{"formula": "TiGeSi2N4O2", "sg": "P1", "xc": "DFT-HSE06", "calculated E_gap [eV]": 4.19}
{"formula": "cubic CoCuAl", "sg": "F-43m", "case": "(110) surface, 5.9 Å film", "xc": "DFT-r2SCAN", "density of states within about 0.2 eV of the Fermi energy [states/eV per atom]": 0.521, "near-E_F spin polarization [%]": -46.76, "maximum site-projected spin moment [Bohr magnetons]": 1.832}
{"formula": "Ta2NbSi6", "sg": "C222", "case": "(001) surface, 19.8 Å film", "xc": "DFT-r2SCAN", "density of states within about 0.2 eV of the Fermi energy [states/eV per atom]": 0.545}
{"formula": "RuIr", "sg": "P4/mmm", "case": "(110) surface, 7.7 Å film", "xc": "DFT (LDA)", "density of states within about 0.2 eV of the Fermi energy [states/eV per atom]": 1.304}
{"formula": "monoclinic dipotassium tungstate (K₂WO₄)", "sg": "C2/m", "xc": "DFT-PBE", "calculated max. energy gap near E_F [eV]": 4.683, "calculated energy gap between occupied and unoccupied states [eV]": 4.683}
{"formula": "orthorhombic La₃Sc", "sg": "Imm2", "xc": "DFT-r2SCAN", "density of states within about 0.2 eV of the Fermi energy [states/eV per atom]": 1.563, "mean Fermi velocity ⟨v_F⟩ [10⁵ m/s]": 2.230}
{"formula": "monoclinic HfTiS₄", "sg": "Pc", "xc": "DFT-PBE", "calculated E_g^dir [eV]": 0.613}
{"formula": "monoclinic Ge₃SiO₈", "sg": "P2/m", "xc": "HSE06@PBE", "calculated E_gap [eV]": 3.69}
{"formula": "tetragonal Co₄HfZrSi₄", "sg": "P4/mmm", "case": "Al substituting for Co (Al_{Co}), 12.5% Al", "xc": "DFT-PBE", "lattice parameter along the a axis [Å]": 3.728, "unit-cell edge length c [Å]": 9.863, "average of the 4 shortest interatomic distances from the doping site [Å]": 2.400, "relative change in mean atomic volume [%]": 1.990}
{"formula": "α-Sn", "sg": "Fd-3m", "case": "(111) surface, 7.5 Å film, hydrogen-capped", "xc": "DFT-PBEsol", "ionization potential [eV]": 4.67}
{"formula": "cubic ZrPtGe", "sg": "F-43m", "case": "(110) surface, 10.8 Å film", "xc": "WC", "remark": "doubtful: it includes the strain energy of another functional's geometry", "γ_surf [J m⁻²]": 2.21}
{"formula": "rhombohedral Cd₂Hg₂SeTe₃", "sg": "R3m", "case": "neutral Te antisite on the Hg site (Te_{Hg}) (next to 3 Se and 1 Te), 32-atom cell", "xc": "DFT-r2SCAN", "mean radial displacement of the defect's first coordination shell (positive outward) [Å]": 0.087, "maximum atomic displacement in the host lattice [Å]": 0.241}
{"formula": "rhombohedral InSbSe₃", "sg": "R3m", "case": "two-dimensional structure, 1 layer", "xc": "r2SCAN+D3(BJ)", "remark": "doubtful", "electron affinity χ [eV]": 5.05}
{"formula": "cubic lead(II) chloride (PbCl₂)", "sg": "Fm-3m", "case": "(110) surface, 4.9 Å film", "xc": "DFT-HSE06", "calculated E_gap [eV]": 4.63, "lab value": "PbCl2 (Pnma): band gap = 4.86 eV (probably a direct gap, at an unstated temperature, from optical spectra, on microcrystals embedded in NaCl)"}
{"formula": "Mg3Au", "sg": "P63/mmc", "xc": "DFT-PBE", "volume [Å3/atom]": 20.5, "lab value": "volume = 19.72 Å³/atom (diffraction)"}
{"formula": "rhombohedral GeBi₂Se₄", "sg": "R3m", "case": "Li substituting for Ge (Li_{Ge}), 1 in 4", "xc": "r2SCANh", "calculated max. energy gap near E_F [eV]": 0.383, "calculated energy gap between occupied and unoccupied states [eV]": 0.000}